formula & symmetry & system & measured & theory & remark & highest-frequency Γ mode without LO–TO splitting [1/cm] \\
\hline
Ca6ZrSe8 & Fm-3m & +2.4% biaxial strain in the (111) plane & - & r²SCAN & without LO-TO splitting & 255 \\
Ga$_2$Co$_3$Ge & Cmmm & - & - & PBEsol & without LO-TO splitting & 266 \\
HfCo$_2$Si$_2$ & I4/mmm & strained +1.2% in shear between [100] and [001] & - & MACE-MPA-0 (machine-learned potential) & without LO-TO splitting & 484 \\
Pd$_2$ZrSr & P4/mmm & (001) biaxial strain, ε$_∥$ = -1.5%, ε$_⊥$ = 0 & - & r²SCAN & without LO-TO splitting & 183 \\
MoV$_7$ & I4/mmm & - & - & HSE06 & without LO-TO splitting & 289 \\
stannite-type CZGeSe & - & under uniaxial strain of -3.6% in the [100] direction & - & PET-MAD-S 1.6 (machine-learned potential) & without LO-TO splitting & 252 \\
Zn4SSeTe2 & Amm2 & - & - & PBEsol & without LO-TO splitting & 268 \\
ordered BiSBr$_{0.5}$I$_{0.5}$ & Pmm2 & in the unit cell of Lu$_2$S$_2$BrI & - & r2SCAN+D3(BJ) & without LO-TO splitting & 293 \\
IrSrGe$_2$ & R$\bar{3}$m & (0001) plane strained biaxially by +0.75% & - & HSE06 & without LO-TO splitting & 196 \\
galena (lead monosulfide) & Fm$\bar{3}$m & - & highest zone-centre phonon = 65 cm⁻¹ (at 300 K) & HSE06 & without LO-TO splitting & 36 \\
Zn$_2$CdSe$_3$ & P3m1 & - & - & PET-OMAD-S (machine-learned potential) & without LO-TO splitting & 224 \\
ScSrS$_2$Cl & C2/m & - & - & r²SCAN & without LO-TO splitting & 342 \\
Cd$_4$BeSe$_3$Te$_2$ & Imm2 & external pressure of 2 GPa & - & r²SCAN & without LO-TO splitting & 450 \\
SrCd$_2$S$_3$ & Immm & - & - & SOGGA11 & without LO-TO splitting & 275 \\
LuLaP$_2$ & P4/mmm & - & - & HSE06 & without LO-TO splitting & 292 \\
HgAu$_2$SiTe$_4$ & I$\bar{4}$2m & - & - & PBEsol & without LO-TO splitting & 322 \\
Ba$_4$SbTe$_2$Cl & I4/mmm & - & - & PBEsol & without LO-TO splitting & 113 \\
Bi$_2$OSe$_2$ & Cmc2$_1$ & - & - & PET-OMat-S (machine-learned potential) & without LO-TO splitting & 451 \\
Ba2HgAuAs2 & P-6m2 & - & - & SevenNet-0 (machine-learned potential) & without LO-TO splitting & 122 \\
ZnCdMgS$_3$ & R3m & - & - & PBEsol & without LO-TO splitting & 359 \\
Ga$_2$WV$_3$C$_2$ & P3m1 & - & - & PBEsol & without LO-TO splitting & 709 \\
Li5Pd & P-62m & - & - & PET-MAD-S 1.6 (machine-learned potential) & without LO-TO splitting & 431 \\
hexagonal perovskite Ta$_4$Ba$_5$O$_{15}$ & - & under uniaxial strain of -1.6% in the [1$\bar{1}$00] direction & - & HSE06 & without LO-TO splitting & 884 \\
ordered Hf$_{0.5}$Zr$_{0.5}$RuSb & P$\bar{4}$m2 & under uniaxial strain of -1.2% in the [110] direction & - & r²SCAN & without LO-TO splitting & 201 \\